Simulation summary

crystal  symmetry  system  theory  V/N [Å3/atom]  measured
RbMn3CrO8  R-3m, #166  -  r2SCAN+rVV10  14.7  -
LaSiBO5 stillwellite  P3121, #152  -  r²SCAN  11.5  volume = 11.43 Å³/atom (diffraction)
LiLaMgAu  F-43m  -  r²SCAN  22.8  -
Lu3Hf4Nb3O20  C2/c, #15  -  r2SCANh  11.5  -
TlSc5S8  C2/m, #12  -  r²SCAN  22.5  -
TlAgCd2Se4  I-42m, #121  -  GGA-PBEsol  28.3  -
NbO2  P21/c  no spin  r2SCAN+rVV10  10.7  NbO2 (I41/a): volume = 11.69 Å³/atom (diffraction)
KRhSnBr6  P1, #1  -  vdW-DF-cx  29.0  -
Tl2PbO2  Pnma  -  r2SCAN+rVV10  22.9  -
Cs3Na(CN)2  P-3m1  -  r²SCAN  40.6  -
K2Pt3Se4  Fmmm, #69  -  r2SCAN+rVV10  25.3  -
Li3AuS2  Ibam, #72  -  GGA-PBE  17.3  volume = 17.04 Å³/atom (153 K, diffraction)
RbAg2BS3  Pmmn, #59  -  r²SCAN  23.1  -
Ba2YAlSe5  P21/m, #11  -  r2SCAN+rVV10  29.4  -
Th4Pa3Ru3  P63mc, #186  -  r²SCAN  25.4  -
NaMnNi2P2  P-3m1, #164  -  r²SCAN  14.9  -
LiLuS2  R-3m, #166  -  r2SCAN+rVV10  19.1  -
K2MoO4  Fd-3m, #227  -  r²SCAN  17.4  K2MoO4 (C2/m): volume = 18.21 Å³/atom (diffraction)
CrNiRh  Cmcm, #63  -  r²SCAN  12.8  -
KBiFe2O5  P4/mmm, #123  -  r2SCAN+U  13.0  -
EuZr(BO3)2  R-3c, #167  -  r²SCAN  12.2  -
delta-RbPbI3  -  -  r2SCAN+rVV10  42.3  -
rhombohedral LaGaO3  R-3c  -  r2SCANh  11.7  volume = 11.91 Å³/atom (diffraction)
NaGaO2  R-3m  -  r²SCAN  10.2  NaGaO2 (Pna21): volume = 13.12 Å³/atom (diffraction)